Simulation summary

Compound  Symmetry  System  measured  Functional  Remark  Result
triclinic Al2NbVTe6  P-1, no. 2  -  -  r²SCAN+rVV10  -  theoretical density 5.37 g/cm3; formation energy with respect to competing phases 38 meV/atom; E_coh 3.94 eV/atom; DOS(EF) 0.17 per eV per atom
monoclinic RuSF2  P21, no. 4  -  -  r²SCAN+rVV10  the magnetic order is undecided  highest magnetic moment on any atom 1.07 μ_B; magnetisation μ0M 0.00 T; absolute DOS spin polarization at EF 0.00 %; min(E_non-FM) − EFM -5 meV per magnetic atom
V2AsSe  P-6m2  -  -  DFT-r2SCAN  -  K0 90 GPa
rhombohedral RhBO3  R-3c, no. 167  -  -  r²SCAN+rVV10  -  mean atomic volume 8.9 Å^3/atom
tetragonal Li2BaCl4  I422, no. 97  -  -  PBE0  -  enthalpy of formation -2.28 eV/atom
rhombohedral CdAlSbTe  R3m, no. 160  -  -  r²SCAN+rVV10  -  mean atomic volume 31.6 Å^3/atom
Mg3ZnS4  P-43m  -  -  DFT-HSE06  -  calculated min. direct gap 4.10 eV
tetragonal Nb2V5CrBeB4  P4/mcc, no. 124  (102) face, NSP calculation  -  DFT-r2SCAN  -  electron work function 4.20 eV
orthorhombic TeF6  Pnma, no. 62  -  -  diffusion Monte Carlo on cohesion (with LDA's fixed nodes, against r²SCAN+rVV10)  -  cohesive energy correction ΔE_coh from diffusion quantum Monte Carlo -0.37 eV/atom
hexagonal NaGaSn  P63mc, no. 186  -  -  r²SCAN+rVV10  -  enthalpy of formation -0.25 eV/atom
rhombohedral Gd7Ni4Sb7  R3, no. 146  -  -  DFT-HSE06  -  calculated E_gap 0.00 eV
PtAlNbO6  P312  -  -  DFT-r2SCAN  -  calculated min. direct gap 1.37 eV
monoclinic Ba3La2Sb4  C2/c, no. 15  -  -  DFT-r2SCAN  -  enthalpy of formation -1.39 eV/atom
monoclinic Ru2InSb5  P21, no. 4  -  -  r²SCAN+rVV10  -  mean atomic volume 24.3 Å^3/atom
tetragonal Y2Ni2O5  I4/mmm, no. 139  -  -  r²SCAN+U  -  magnetization M 0.00 μ_B/atom
hexagonal Hg3AsS4Cl  P63mc, no. 186  -  optical gap = 2.41 eV (taken as an indirect gap, at room temperature, from a Tauc plot of absorption, on a single crystal)  DD-r²SCANH with spin-orbit coupling  -  calculated E_gap 2.51 eV
orthorhombic Mn2CoGa  Cmcm, no. 63  -  -  DFT-r2SCAN  -  enthalpy of formation -0.28 eV/atom
monoclinic Ir2Zn3Sn5  P21, no. 4  -  -  DFT-r2SCAN  -  enthalpy of formation -0.12 eV/atom
trigonal Cu2Co3O5  P3m1, no. 156  -  -  r²SCAN+U  -  mean atomic volume 10.2 Å^3/atom
WOI2  P42/mmc  -  -  r²SCAN+rVV10  -  enthalpy of formation -0.78 eV/atom
tetragonal TiW4SiB2  I4/mcm, no. 140  (103) face  -  DFT-r2SCAN  -  E_surf 3.46 J m-2
rhombohedral Bi2Cu2Se5  R-3m, no. 166  -  -  HSE06+D3  -  theoretical density 7.26 g/cm3
cubic CaPtH6  F-43m, no. 216  -  -  DFT-HSE06  -  calculated E_gap 4.31 eV
monoclinic BaNi2Cu2Au2ZnSn2  P21/m, no. 11  -  -  DFT-r2SCAN  -  theoretical density 9.57 g/cm3; formation energy with respect to competing phases 78 meV/atom; E_coh 3.70 eV/atom; DOS(EF) 0.47 per eV per atom